Calculated properties

r2SCAN gives In5Ga2ScN8 (indium gallium scandium nitride) (P3m1) a directional harmonic mean hole mass ⟨1/mh*⟩⁻¹ of 0.390 m0. PET-MAD-S 1.6 (machine-learned potential) predicts that Ta2Nb2C3 (tantalum niobium carbide) (C2/m) (remark: without LO-TO splitting) has a maximum zone-center phonon frequency (no LO-TO splitting) of 647 cm^-1. SevenNet-l3i5 (machine-learned potential) predicts that Sr2CuAuO4 (strontium copper gold oxide) (C2/m) (remark: without LO-TO splitting) has a maximum zone-center phonon frequency (no LO-TO splitting) of 559 cm^-1. PET-MAD-S 1.6 (machine-learned potential) predicts that Hf3Sn (Pm-3n) has a cell volume per atom of 21.6 Å³/atom. HSE06 predicts that the Cs-Mg-Cd-Bi compound CsMg3CdBi3 (Pmm2) has a computed direct gap Eg,dir of 0.924 eV. r2SCAN gives the Pt-Cu-Al compound Pt2CuAl (P2/m) (+2% uniaxial strain along [001]) a d_max from Pt to its first coordination shell of 2.841 Å and a mean transverse strain ε_trans of -0.726 %. HSEsol gives PdS2Br6 (P-1) (on the lattice of PdSe2Br6) a conduction-band effective mass of 1.60 m0. PBEsol predicts that the Al-Co compound AlCo3 (Pm-3m) (+3% biaxial strain in the (001) plane) has a cell volume per atom of 10.9 Å³/atom. r2SCAN gives Ga7AlP4As4 (R3m) a cell length a of 3.931 Å, a unit-cell parameter c of 77.05 Å, a density ρ of 4.535 g/cm^3 and a mean NN distance of 2.387 Å. r2SCAN predicts that Mg2Zn5S5Se2 (Cm) has a density ρ of 3.869 g/cm^3, a mean NN distance of 2.366 Å, a cell length a of 13.00 Å, a b of 3.918 Å, a unit-cell parameter c of 11.76 Å and a cell angle beta (conventional cell) of 96.02 degrees. r2SCAN predicts that InRhF6 (indium rhodium fluoride) (R-3) has a cell volume per atom of 13.0 Å³/atom. PET-OMat-S (machine-learned potential) gives FeSbSe (P21/c) (+2.4% biaxial strain in the (001) plane) a total energy per atom referenced to zero strain of 17.64 meV per atom and a mean in-plane stress σ∥ (positive = tensile) of 6.041 GPa. optB88-vdW predicts that selenium (Cmme) (at 3 GPa) has a DOS near EF (about ±0.4 eV) of 0.300 states/eV per atom. HSE06 predicts that the Ba-Zn-Ga-Al compound BaZnGa2Al (I-4m2) (remark: doubtful: it includes the strain energy of another functional's geometry) has a formation energy of -0.41 eV atom⁻¹. PBEsol gives HfTiMoS6 (R3) a net magnetic moment μ of 0.17 μB per atom. PBEsol predicts that 3R-copper indium oxide (+1.5% shear strain between [1-100] and [11-20]) (remark: doubtful) has a directional harmonic mean hole mass ⟨1/mh*⟩⁻¹ of 2.889 m0. r2SCAN gives Cu3AgTiTe4 (I222) a computed band gap of 1.07 eV. PBEsol predicts that the Ag-Al compound Ag8Al (C2/m) has a computed band gap of 0.00 eV. mBEEF gives Pb3Hg2Se5 (R-3m) (remark: doubtful: it includes the strain energy of another functional's geometry) a formation energy of -0.30 eV atom⁻¹. PBEsol gives CsKZn2As2 (cesium potassium zinc arsenide) (P-3m1) a stiffness matrix element C13 of 9.41 GPa, a stiffness matrix element C33 of 45.07 GPa, a stiffness matrix element C44 of 15.00 GPa, a Poisson's ratio from the Hill-averaged bulk and shear moduli of 0.219, a polycrystalline longitudinal sound velocity of 3.804 km/s and a polycrystalline transverse sound velocity of 2.281 km/s. r2SCAN predicts that YScN2 (yttrium scandium nitride) (C2) (-2% biaxial strain in the (010) plane) has a d_max from Y to its first coordination shell of 2.415 Å and a lattice strain Δd/d0 of the (010) planes of 1.050 %. r2SCAN gives Cr2TaNbC4 (Imma) (Imma order with 62% unlike pairs) (remark: not the ground state) a net magnetic moment μ of 0.59 μB per atom. r2SCAN gives In2STe2 (Imm2) a cell volume per atom of 34.0 Å³/atom. optB88-vdW gives tungsten digermanide (I4/mmm) a cell volume per atom of 15.9 Å³/atom. HSE06 predicts that In3Al3P2As4 (P3m1) has a cell volume per atom of 24.7 Å³/atom. PET-MAD-S 1.6 (machine-learned potential) gives Lu5CuSe6S2 (R3m) (remark: without LO-TO splitting) a maximum zone-center phonon frequency (no LO-TO splitting) of 324 cm^-1. r2SCAN gives the Mn-Fe-Pt compound Mn2Fe3Pt5 (P4/mmm) (remark: not the ground state) a lowest zone-centre optic mode frequency (negative when imaginary) of 43.00 cm^-1. MACE-MPA-0 (machine-learned potential) gives CaMg3La2Ni4 (C222) a cell volume per atom of 21.0 Å³/atom. PET-OMat-S+D3(BJ) (machine-learned potential) gives Rb2LaSbTe3S (Pm) a Voigt–Reuss–Hill shear modulus of 14.93 GPa, a polycrystalline Young's modulus (Hill) of 37.64 GPa, a Poisson's ratio from the Hill-averaged bulk and shear moduli of 0.261, a polycrystalline longitudinal sound velocity of 3.075 km/s, a polycrystalline transverse sound velocity of 1.749 km/s and an elastic Debye temperature θD of 175.3 K. LDA predicts that V7Rh (I4/mmm) has a DOS near EF (about ±0.2 eV) of 0.878 states/eV per atom. HSE06 predicts that InGa6P3As4 (R3m) (+3% biaxial strain in the (0001) plane) has a computed band gap of 1.11 eV. vdW-DF2 gives the Co-Pd compound CoPd (R-3m) (at 9 GPa) a net magnetic moment μ of 1.04 μB per atom. As measured, CoPd (alloy, Fm-3m) at ambient pressure has a saturation moment per atom of 1.165 μB (magnetic induction).